Simulation summary

In experiments on PbTe (Fm-3m), the highest zone-centre phonon is 31.69 cm⁻¹ (300 K, zone-centre TO phonon). r²SCAN predicts that B1 PbTe (remark: without LO-TO splitting) has a highest Γ-point phonon frequency of 18 1/cm.
r²SCAN predicts that MAX-phase GaTi₂N has an rms electron velocity at the Fermi level of 4.21 10⁵ m/s and an intermediate-to-minimum plasma frequency ratio of 1.0.
r²SCAN gives Tc₃Sb₄As₃ (Im-3m, cubic) a net spin moment of 0.0 μ_B/atom.
When ZnSe (F-43m) is measured, the volume is 22.55 Å³/atom (diffraction). r²SCAN predicts that rock-salt ZnSe has an atomic volume of 19 Å3/atom.